- ScPO4 [P21/c]: DFT-HSE06 calculated energy gap 5.0 eV; vs experiment: ScPO4 (I41/amd): optical gap = 7.5 eV (powder, exciton peak in VUV luminescence excitation spectrum)
- MgIn2HfO6 [R3], -3% uniaxial strain along [11-20]: DFT-HSE06 calculated energy gap 4.3 eV
- V6AlGe [Pm-3]: DFT-HSE06 calculated energy gap 0.0 eV
- In3Al3P5Bi [Cm]: HISS calculated energy gap 1.5 eV
- Ag2Zn2AlGaSe6 [P1, triclinic]: r²SCAN50 calculated energy gap 4.0 eV
- intermetallic NbTiAl10 [P312, trigonal]: DFT-HSE06 calculated energy gap 0.0 eV
- CoCN2 [P63/mmc, hexagonal], -1% biaxial strain in the (0001) plane: DFT-HSE06 calculated energy gap 0.0 eV
- Ni2AuSi (nickel gold silicide) [P4/mmm, tetragonal], on the lattice of Ni2AuGa: DFT-HSE06 calculated energy gap 0.0 eV
- wurtzite InP [P63mc], +0.5% uniaxial strain along [1-100]: DFT-HSE06 calculated energy gap 1.4 eV; vs experiment: InP (P63mc): band gap = 1.42 eV (nanostructure, 300 K, photoluminescence)
- AlB2N3 [P3m1, trigonal], +2% biaxial strain in the (11-20) plane, other dimensions held: PBE0 calculated energy gap 5.0 eV
- intermetallic Au3Ag2 [C2/m, monoclinic], +2.4% biaxial strain in the (001) plane, other dimensions held: DFT-HSE06 calculated energy gap 0.0 eV
- In3Ga2Al2As7 (indium gallium aluminum arsenide) [I-4m2, tetragonal]: HISS calculated energy gap 1.6 eV
- intermetallic CoPd3 [P4/mmm, tetragonal], -2% biaxial strain in the (001) plane: DFT-HSE06 calculated energy gap 0.0 eV
- PdCo2InSb [P3m1]: DFT (LDA) calculated energy gap 0.0 eV
- GaScSeTe2 [R-3m]: DFT-HSE06 calculated energy gap 0.0 eV
- cubic Na3Sb [Fm-3m], +2.25% biaxial strain in the (001) plane: DFT-PBEsol calculated energy gap 0.4 eV; vs experiment: Na3Sb (hexagonal, Na3As type, P63/mmc): band gap = 1.1 eV (n-type)